| compound | space group | case | theory | remark | result | expt. |
|---|---|---|---|---|---|---|
| TiO2 | Pnma, No. 62 | - | DFT (PBE) | - | heat of formation -3.04 eV per atom | TiO2 (phase not stated): formation enthalpy = -944.7 kJ/mol (298 K) |
| NiSrF6 | R-3m, No. 166 | - | r²SCAN+rVV10 | - | density ρ 4.57 g/cm3; formation energy ΔEcp relative to the most competing phases -138 meV atom⁻¹; E_coh per atom 4.31 eV per atom | - |
| TaHfGaO6 | P312, No. 149 | - | r²SCAN+rVV10 | - | density ρ 8.80 g/cm3; formation energy ΔEcp relative to the most competing phases 118 meV atom⁻¹; E_coh per atom 6.91 eV per atom | - |
| Zr2HfTe3S2 | R-3m, No. 166 | no spin | r²SCAN+rVV10 | - | volume per atom 25.5 Å³ per atom | - |
| Mo5Cs3S10Br3 | Pmn2_1, No. 31 | - | r²SCAN+rVV10 | - | volume per atom 27.4 Å³ per atom | - |
| VNbK2S4 | Pmma, No. 51 | - | r²SCAN+rVV10 | - | density ρ 3.71 g/cm3; formation energy ΔEcp relative to the most competing phases 98 meV atom⁻¹; E_coh per atom 4.55 eV per atom | - |
| Ir3Y2Li | P6_3/mmc, No. 194 | - | r2SCAN meta-GGA | - | net spin moment 0.00 μB per atom | - |
| BiBaK | P6_3/mmc, No. 194 | - | r²SCAN+rVV10 | - | density ρ 5.34 g/cm3; E_coh per atom 2.84 eV per atom | - |
| TaMgO3F | Amm2, No. 38 | - | r2SCAN meta-GGA | - | density ρ 6.58 g/cm3; formation energy ΔEcp relative to the most competing phases 43 meV atom⁻¹; E_coh per atom 6.44 eV per atom | - |
| Sr5Bi2Te2S6 | P-3m1 | - | r²SCAN+rVV10 | - | heat of formation -1.76 eV per atom | - |
| Cd2RaP2 | I4/mmm, No. 139 | - | r²SCAN+rVV10 | - | volume per atom 25.4 Å³ per atom | - |
| MnCoBi2O6 | R3, No. 146 | - | r²SCAN+U | - | density ρ 8.66 g/cm3; formation energy ΔEcp relative to the most competing phases 20 meV atom⁻¹ | - |
| Os3VTa2 | P6_3/mmc, No. 194 | - | r2SCAN meta-GGA | - | volume per atom 15.5 Å³ per atom | - |
| α-MoCl5 | - | - | r²SCAN+U+rVV10 | - | calculated band-gap energy 0.85 eV | - |
| CmF4 | Imma | - | r2SCAN meta-GGA | - | maximum local magnetic moment 5.48 μB; net magnetization 0.00 T; energy of the lowest non-ferromagnetic order relative to the ferromagnetic state -2 meV per magnetic atom | - |
| γ-AgMgSb | - | - | r²SCAN+rVV10 | - | shear elastic modulus 22 GPa; Young's modulus E 59 GPa | AgMgSb (I-4c2): Young's modulus = 55 GPa (polycrystal, nanostructure, indentation) |
| PtNi3Cs4O8 | Amm2, No. 38 | - | r2SCAN meta-GGA | - | volume per atom 22.6 Å³ per atom | - |
| Y4Co5 | Amm2 | - | DFT (PBE) | - | volume per atom 18.9 Å³ per atom | - |
| LiBO2 | P2_1, No. 4 | - | DD-r²SCANH | - | energy by which the lowest direct gap exceeds the band gap with the DD-r2SCANH functional 0.00 eV | - |
| Pt3Ba2Si5 | Ibam, No. 72 | - | DFT (PBE) | - | heat of formation -0.72 eV per atom | - |
| AcCsF4 | R-3m, No. 166 | - | DD-r²SCANH with spin-orbit coupling | - | energy by which the lowest direct gap exceeds the band gap with the DD-r2SCANH functional 0.28 eV | - |
| FeCaCsTe3 | Cmcm, No. 63 | - | r2SCAN meta-GGA | - | maximum local magnetic moment 3.53 μB; net magnetization 0.00 T; energy of the lowest non-ferromagnetic order relative to the ferromagnetic state -167 meV per magnetic atom | - |
| MgFeF6 | C2/c | - | r²SCAN+U | the magnetic order is undecided | maximum local magnetic moment 3.32 μB; net magnetization 0.00 T; energy of the lowest non-ferromagnetic order relative to the ferromagnetic state -1 meV per magnetic atom | - |
| Li2SiTeO6 | R3, No. 146 | - | r2SCAN meta-GGA | - | net spin moment 0.00 μB per atom | - |